DFT (r2SCAN) run on Janus SnSSe, ultrathin sheet, 2 layers finished: theoretical E_g = 1.10 eV; vs measured: SnSSe (alloy, P-3m1): band gap = 1.59 eV (nanostructure, diffuse reflectance)
DFT-LDA run on 4Ha-NbSe2, ultrathin sheet, 5 layers finished: theoretical E_g = 0.00 eV; vs measured: bulk NbSe2 (P-6m2): band gap = 0 eV (a metal, no gap)
HSE06+D3(BJ)-ATM run on chalcopyrite AgGaS2 (I-42d), (1 1 0) face, 8.2 Å film finished: theoretical E_g = 2.72 eV; vs measured: bulk AgGaS2 (I-42d): band gap = 2.7 eV (77 K, photoluminescence excitation)
DFT (PBE) run on Sr2VTaO6 (P4/mmm) finished: theoretical E_g = 0.00 eV
DFT (PBEsol) run on VPtSi, thin film exposing the (110) face, about 8 Å thick (on the ordered crystal's own axes), with Zr for the outermost Si finished: theoretical E_g = 0.00 eV
DFT (PBEsol) run on MgZnO2 (R-3m), (10-10) face, 3.5 Å film finished: theoretical E_g = 1.45 eV; vs measured: Mg0.5Zn0.5O (alloy): band gap = 4.5 eV (film, metastable solid solution)
MS2 run on rock-salt TaC, (0 0 1) face, 4.4 Å film finished: theoretical E_g = 0.00 eV
RPBE run on BiRuO3 (R3c) finished: theoretical E_g = 0.00 eV
DFT (PBE) run on PbSnSeTe (R3m), (11-20) face, 6.7 Å film finished: theoretical E_g = 0.49 eV
HSE06@PBE run on SnGeSb4Te8 (C2/m), ultrathin sheet, 2 layers finished: theoretical E_g = 0.59 eV
DFT (PBEsol) run on HgZnTe2 (R3m), (11-20) face, 6.7 Å film finished: theoretical E_g = 1.07 eV
PBEsol+D3(BJ) run on alpha-HgI2, ultrathin sheet, 3 layers finished: theoretical E_g = 1.29 eV; vs measured: bulk HgI2 (tetragonal, P42/nmc): band gap = 2.13 eV (300 K, direct)
DFT (PBEsol) run on AgBiO2 (C2/m), (0 1 0) face, 5.3 Å film finished: theoretical E_g = 1.31 eV
HSE06@PBE run on Si2CN4 (Aea2) finished: theoretical E_g = 5.74 eV
mBJ run on In2YAlN4 (P3m1) finished: theoretical E_g = 1.87 eV
DFT (PBEsol) run on Y2C, thin film exposing the (11-20) face, about 7 Å thick, with La for the outermost Y finished: theoretical E_g = 0.00 eV
hybrid DFT (HSE06) run on 1T-HfSe2 (P-3m1), sheet, 4 layers finished: theoretical E_g = 1.02 eV; vs measured: bulk HfSe2 (P-3m1): band gap = 1.1 eV
DFT-LDA run on VW3 (Cmmm) finished: theoretical E_g = 0.00 eV
HSE06@PBE run on SnGeSi2O8 (Pm) finished: theoretical E_g = 4.20 eV
DFT (PBE) run on ScAlN2 (C2/m) finished: theoretical E_g = 0.76 eV
hybrid DFT (HSE06) run on Cs2AgBi (Cmcm) finished: theoretical E_g = 1.22 eV
DFT-LDA run on Ti2AgZn (P4/mmm), (1 1 0) face, 8.0 Å film finished: theoretical E_g = 0.00 eV
DFT (PBE) run on D023 TiAl3, (1 0 0) face, 7.8 Å film finished: theoretical E_g = 0.00 eV; vs measured: bulk TiAl3 (phase not stated): band gap = 0 eV (metallic, no gap)
HSE06@PBE run on SnSiGe2 (I-42d) finished: theoretical E_g = 0.68 eV